First-principles data

PbSrBiSbO6 in F-43m; SCAN; calculated bandgap energy: 1.59 eV
IrNi3Cu2 in P-3m1; MVS; calculated bandgap energy: 0.00 eV
MgCd3S3Se in Pmmm, (100) plane strained biaxially by -0.75%; optB88-vdW; calculated bandgap energy: 0.00 eV
Sn4SO7 in R3; mBJ; calculated bandgap energy: 1.41 eV
Sc2Ru4GaIn in P4/mmm; PBEsol+DMFT; calculated bandgap energy: 0.00 eV
SiO2 in Pnma; WC; calculated bandgap energy: 5.52 eV [experiment: SiO2 (amorphous, fused silica): band gap 9.0 eV (298 K)]
Mg2PN3 in Cmce; hybrid DFT (HSE06); calculated bandgap energy: 4.58 eV [experiment: Mg2PN3 (Cmc21): band gap 5.0 eV (powder, diffuse reflectance)]
TlCdCrI6 in P312; rMS-RPBEl; calculated bandgap energy: 1.17 eV
MoWIr6Ge8 in R3, at p = 12 GPa; BEEF-vdW; calculated bandgap energy: 0.00 eV
Ni3Te4 in R-3m, at 5 GPa; hybrid DFT (HSE06); calculated bandgap energy: 0.00 eV
Au2Ga in Fm-3m; DFT (r2SCAN); calculated bandgap energy: 0.00 eV
La2NiSb in Pnma, +1% uniaxial strain along [001]; DFT (PBEsol); calculated bandgap energy: 0.00 eV
YZnPb in P6_3/mmc, (11-20) plane strained biaxially by -2.25%; hybrid DFT (HSE06); calculated bandgap energy: 0.00 eV
V4Pd5Pt3 in C2, (001) plane strained biaxially by +1.5%; DFT (r2SCAN); calculated bandgap energy: 0.00 eV
Ti2MoSe2Te4 in P3m1; PBEsol+DMFT; calculated bandgap energy: 0.00 eV
HfWO5 in Pm, (001) plane strained biaxially by +2%; WC; calculated bandgap energy: 1.48 eV